compound & symmetry & case & method & remark & result & observed \\
\hline
Sr2TiPbO6 & P21/c & N substituting for O (site 2 of 3), 1 in 24 & AM05 & - & total magnetic moment per cell 1 Bohr magnetons; maximum site-projected spin moment 0.787 Bohr magnetons & - \\
TaVFe4 & F-43m & ruthenium substituting for iron, 1/16 substitution & optB88-vdW & doubtful: it includes the strain energy of another functional's geometry & substitutional energy 0.31 eV & - \\
Ta4Cr2C3 & P3m1 & neutral chromium interstitial, 36-atom host supercell & DFT (PBEsol) & - & DOS within ~0.4 eV of EF 0.493 states/eV per atom & - \\
HfGe2 & P6_222 & - & DFT (r2SCAN) & - & volume 17.6 Å3/atom & HfGe2 (Cmcm): volume 18.03 Å³/atom (diffraction) \\
PdCoO2 delafossite & - & boron substituting for cobalt, 1/7 substitution & hybrid DFT (HSE06) & - & substitutional energy -0.05 eV & - \\
Hg8Zn4Se6Te3S3 & Cm & - & Stillinger-Weber (force field) & - & vt (polycrystal) 1.684 km/s; Debye temperature from elastic constants 188.4 K & - \\
Ti5Ge3 & P-31m & indium substituting for germanium, 1/18 substitution & r2SCAN+SOC & - & DOS within ~0.4 eV of EF 0.680 states/eV per atom & - \\
PtAgCu5Al & R3m & lead substituting for silver, 1/4 substitution & DFT (PBEsol) & - & DOS within ~0.4 eV of EF 0.329 states/eV per atom & - \\
(010)-oriented SrCa5S6 surface & C2/m & slab thickness = 12.1 Å & hybrid DFT (HSE06) & - & conduction band minimum below the vacuum level 2.01 eV & - \\
MgSc3Ni2 & P4/mmm & - & DFT (LDA) & doubtful: it includes the strain energy of another functional's geometry & formation energy from the elements -0.34 eV/atom & - \\
Zr7C2N5 & P-1 & neutral nitrogen-site vacancy (site 1 of 3), 28-atom cell, chemical potentials of the pure elements & PET-OMat-S (machine-learned potential) & - & E_form 3.23 eV & - \\
Sn2S3Te & Pmc21 & sheet, 1 layer & rVV10 & - & cleavage energy Ecl 0.34 J/m^2 & - \\